Simulation summary

## HfMoZr2Te8, sheet
DFT-PBE results
total magnetic moment per atom: 0.09 μB/atom

## ScNbFe<sub>4</sub> intermetallic (space group P-6m2), under 7.5 GPa
DFT-r2SCAN results
total magnetic moment per atom: 1.17 μB/atom
experiment: Sc0.5Nb0.5Fe2 (alloy, P63/mmc) at ambient pressure: saturation moment per atom 0.1433 μB (4 K, magnetometry)

## Fe<sub>2</sub>Pt<sub>3</sub>CoNi<sub>2</sub> intermetallic (space group Pmm2)
SCAN results
total magnetic moment per atom: 1.40 μB/atom

## TiCo<sub>2</sub>Al intermetallic (space group P4/mmm)
DFT-PBEsol results
total magnetic moment per atom: 0.17 μB/atom
experiment: TiCo2Al (Fm-3m): saturation moment per atom 0.185 μB

## strontium titanium vanadium oxide Sr<sub>2</sub>TiVO<sub>6</sub> (space group P4/mmm), shear strain of +1.5% between the [100] and [001] directions
DFT-PBEsol results
total magnetic moment per atom: 0.06 μB/atom

## calcium titanium vanadium oxide Ca<sub>2</sub>TiVO<sub>6</sub> (space group P4/mmm)
WC results
remark: doubtful
total magnetic moment per atom: 0.06 μB/atom

## ScTaFe<sub>4</sub> intermetallic (space group P-6m2), in the ferromagnetic phase
DFT-PBEsol results
remark: doubtful
total magnetic moment per atom: 0.84 μB/atom

## PdFeAsCl (space group Pmm2), lattice fixed to that of FeNiAsCl
rev-vdW-DF2 results
total magnetic moment per atom: 0.70 μB/atom